DFT results

## OsGaIn (space group I4mm)
HSE06 results
calculated band gap: 0.00 eV

## NbPtNi4 (space group F-43m)
HSE06 results
remark: without LO-TO splitting
highest zone-center phonon: 418 cm-1

## Ti3In (space group I4/mmm), uniaxial [001] strain of +1%
LDA results
density of states within about 0.2 eV of the Fermi level: 0.948 states/eV per atom
mean Fermi velocity: 2.509 10⁵ m/s
energy relative to the unstrained cell: 0.368 meV/atom
uniaxial stress, positive in tension: 1.301 GPa

## ordered CuGa0.5Al0.5O2 (space group P-3m1), at a pressure of 4 GPa
r²SCAN results
remark: without LO-TO splitting
highest zone-center phonon: 815 cm-1

## Sn2GeSi (space group P-6m2)
SevenNet-l3i5 (machine-learned potential) results
lowest optical phonon at the zone centre (negative if imaginary): 33.49 cm⁻¹

## 27R-silicon carbide, uniaxial [0001] strain of -1%
PBEsol results
volume: 10.3 Å³/atom
experiment: unstrained SiC (27-layer polytype, R3m): volume = 10.34 Å³/atom (diffraction)

## 211 MAX phase Zr2AlC
HISS+SOC results
calculated band gap: 0.00 eV

## rocksalt gallium nitride
r²SCAN results
bulk modulus: 246 GPa
experiment: bulk modulus = 208 GPa (NaCl type, high-pressure phase, equation-of-state fit, high-pressure X-ray diffraction)

## K2LiScI2Br4 (space group I4/m), ε_biax = +1.5% in the (110) plane
PBEsol results
volume: 31.4 Å³/atom

## CaMg5As4 (space group P-3m1)
HSE06 results
lattice constant a: 4.310 Å
lattice constant c: 13.84 Å
density: 3.440 g/cm³
mean distance to the nearest neighbour: 2.699 Å
shortest distance from Ca to its first shell of neighbours: 3.069 Å
longest distance from Ca to its first shell of neighbours: 3.069 Å

## NaSrInF6 (space group P312)
PBEsol results
volume: 15.9 Å³/atom

## LaCuAl (space group P-62m)
HSE06 results
density of states within about 0.2 eV of the Fermi level: 0.495 states/eV per atom

## V2Se (space group P4/nmm), fixed V2Te cell
r2SCAN+D3(BJ) results
remark: without LO-TO splitting
highest zone-center phonon: 324 cm-1

## Hf2RhCu3 (space group P4mm), at a pressure of 8 GPa
r²SCAN results
remark: without LO-TO splitting
highest zone-center phonon: 221 cm-1

## tin disulfide (SnS2) (space group I4/mmm)
LDA results
density of states within about 0.2 eV of the Fermi level: 0.508 states/eV per atom

## AcCuOTe (space group P4/nmm)
r2SCAN+D3(BJ)-ATM results
remark: without LO-TO splitting
highest zone-center phonon: 406 cm-1